Calculations on the (010) surface of CoPtGeSi (Pmc21) (12.1 Å film) with DFT (r2SCAN) yield a computed band gap of 0.00 eV. With HSE06@PBE, we obtain for rock-salt lithium bromide a computed band gap of 6.29 eV. As measured, it has a band gap of 7.6 eV. With HSE06@PBE, we obtain for the (100) surface of rutile GeO2 (P42/mnm) (8.9 Å film) a computed band gap of 3.97 eV. In the lab, bulk GeO2 (rutile, P42/mnm) shows a band gap of 4.68 eV (10 K, optical absorption). With PBE+D3(BJ), we obtain for the (110) facet of cubic boron arsenide (6.7 Å thick) a computed band gap of 0.48 eV. Measurements on BAs (cubic, F-43m) find a band gap of 2.1 eV (single crystal, (110) face, approximate, interior of cleaved surface, p-type, possible tip-induced band bending, scanning tunnelling spectroscopy). Calculations on yttrium scandium nitride (YSc5N6) (#12) with hybrid DFT (HSE06) yield a computed band gap of 0.95 eV. Calculations on the (11-20) surface of InAlO3 (R3c) (7.8 Å film) with PBE+D3 yield a computed band gap of 1.69 eV. With HSE06+D4, we obtain for the (110) facet of SrCaSbI (#123) (13.2 Å thick) a computed band gap of 0.90 eV. With hybrid DFT (HSE06), we obtain for MgZn3S2Se2 (#156) a computed band gap of 2.55 eV. With DFT-PBE, we obtain for Mg2Ag5 (C2/m) a computed band gap of 0.00 eV. Calculations on a freestanding sheet of tungsten molybdenum oxide (WMo3O12) (#38) (layer count 2) with r²SCAN+rVV10 (remark: doubtful: the gap is so narrow that the bands may be crossed or inverted) yield a computed band gap of 0.06 eV. Calculations on intermetallic Fe2Mn (#164) with DFT-PBEsol (remark: not the ground state) yield a computed band gap of 0.00 eV. Calculations on PbSiC2 (R3m) with DFT-PBE yield a computed band gap of 0.56 eV. Calculations on the (11-20) facet of palladium(II) selenide (PdSe) (#194) (7.6 Å thick) with DFT (LDA) yield a computed band gap of 0.00 eV. As measured, PdSe (B34, P42/m) has a band gap of 0.2 eV (polycrystal, thermal gap, n-type). Calculations on lithium cuprate (Li2CuO2) (#71) with DFT (LDA) yield a computed band gap of 0.00 eV. With rSCAN, we obtain for the (110) facet of silicon-III (9.3 Å slab, dangling bonds saturated with H) a computed band gap of 0.76 eV. Measurements on bulk Si (BC8, Ia-3) find a band gap of 0.03 eV (direct). With DFT-PBEsol, we obtain for the (010) facet of Ge2SeTe (#8) (8.1 Å thick) a computed band gap of 0.56 eV.